Calculated properties

| Crystal | Space group | Case | measured | Method | Atomic volume [Å3/atom] |
|---|---|---|---|---|---|
| CdMg2Bi2 | P-3m1 | - | - | PBE | 30 |
| 2H-SiC | P63mc | +0.8% biaxial strain in the (0001) plane | unstrained SiC (P63mc): volume 10.34 Å³/atom (diffraction) | PET-OMat-S (machine-learned potential) | 11 |
| LiNbO3-type lithium tantalate | - | - | volume 10.57 Å³/atom (293 K, diffraction) | PET-OMAD-S (machine-learned potential) | 10 |
| TiH2 | P42/mnm | - | TiH2 (Fm-3m): volume 7.25 Å³/atom (diffraction) | r²SCAN | 8 |
| NaAsCO | R3m | - | - | PBEsol | 30 |
| hexagonal close-packed zinc | - | -2.4% biaxial strain parallel to (0001) | unstrained Zn (P63/mmc): volume 15.21 Å³/atom (diffraction) | PBEsol+D3(BJ) | 13 |
| α-GeTe | R3m | - | GeTe (Fm-3m): volume 27.16 Å³/atom (diffraction) | rSCAN | 28 |
| B1 scandium mononitride | - | -1% [001] uniaxial strain | unstrained ScN (Fm-3m): volume 11.39 Å³/atom (diffraction) | r²SCAN | 11 |
| niobium subcarbide | No. 164 | - | - | revPBE | 14 |
| D022 vanadium trialuminide | - | -0.8% [110] uniaxial strain | - | MACE-MPA-0 (machine-learned potential) | 14 |
| blue gold (AuIn2) | - | +1% biaxial strain parallel to (111) | unstrained AuIn2 (Fm-3m): volume 22.91 Å³/atom (diffraction) | PET-MAD-S 1.6 (machine-learned potential) | 24 |
| L10 titanium aluminide | - | +2% [110] uniaxial strain | - | MEAM (force field) | 17 |